rhombohedral silver aluminum oxide (AgAlO2) in R-3m / PET-OMAD-S (machine-learned potential) / atomic volume 10 Å3/atom; vs measured: AgAlO2 (P63/mmc): volume 11.09 Å³/atom (diffraction)
CaF2-type PtAl2 / PBE / atomic volume 18 Å3/atom; vs measured: volume 17.20 Å³/atom (diffraction)
trigonal Ga4N3Sb in P3m1, at 0.5 GPa / rev-vdW-DF2 / atomic volume 15 Å3/atom
monoclinic Ga7P4Sb3 in Cm, Cm order with 48% unlike pairs / PET-OMAD-S+D3(BJ) (machine-learned potential) / atomic volume 23 Å3/atom
rhombohedral In2NAs in R3m, -2% biaxial strain in the (0001) plane / PET-OMat-S (machine-learned potential) / atomic volume 22 Å3/atom
Fe3NiB4 in Imm2, +1.2% biaxial strain in the (010) plane / SevenNet-l3i5 (machine-learned potential) / atomic volume 8 Å3/atom
trigonal ordered Ba0.5Ca0.5Si2 in P-3m1 / PET-OMat-S (machine-learned potential) / atomic volume 23 Å3/atom
tetragonal ordered Ni3Ge0.5Si0.5 in P4/mmm, -2% biaxial strain in the (001) plane / PBE / atomic volume 11 Å3/atom